First-principles data

When PbGeO3 (R-3) is measured, the volume is 17.08 Å³/atom (293 K, diffraction). Within SevenNet-l3i5 (machine-learned potential), PbGeO3 (space group R3c) is found to have a volume of 11.8 Å³/atom. Within DFT (LDA), hexagonal AlGa2N3 (space group P63mc) is found to have a volume of 10.8 Å³/atom. Within r2SCAN+rVV10, orthorhombic SSeSn2 (space group Pmn21) is found to have a volume of 26.0 Å³/atom. When unstrained Na2NiO2 (Cmc21) is measured, the volume is 11.84 Å³/atom (diffraction). Within DFT (r2SCAN), orthorhombic Na2NiO2 (space group Immm) (+1% uniaxial strain along [100]) is found to have a volume of 12.2 Å³/atom. Within MACE-MPA-0 (machine-learned potential), Nb3RuN4 (space group P3m1) (-0.75% biaxial strain in the (0001) plane) (remark: doubtful: it relaxed to a cell whose proportions differ from the given one's by over 8%) is found to have a volume of 11.3 Å³/atom. Within CHGNet 0.3.0 (machine-learned potential), cubic Au5Ca (space group F-43m) (-2% biaxial strain in the (111) plane) is found to have a volume of 20.2 Å³/atom. BaCaTi2O6 (space group P4mm) was studied in r2SCAN+rVV10, where its volume equals 12.2 Å³/atom. Within DFT-PBEsol, tetragonal Si2Sn (space group I4/mmm) is found to have a volume of 18.8 Å³/atom. Within LAK, rhombohedral Cs2Ga2O3S (space group R-3m) is found to have a volume of 22.6 Å³/atom. Measurements on Os (P63/mmc) find a volume of 13.98 Å³/atom (diffraction). Within DFT-PBEsol, hexagonal Os (space group P63/mmc) is found to have a volume of 13.9 Å³/atom. Within PET-MAD-S 1.6 (machine-learned potential), monoclinic HfMo3N4 (space group P2/m) is found to have a volume of 10.5 Å³/atom. Within DFT-PBEsol, tetragonal AlLa2O6Y (space group P4/mmm) is found to have a volume of 13.2 Å³/atom.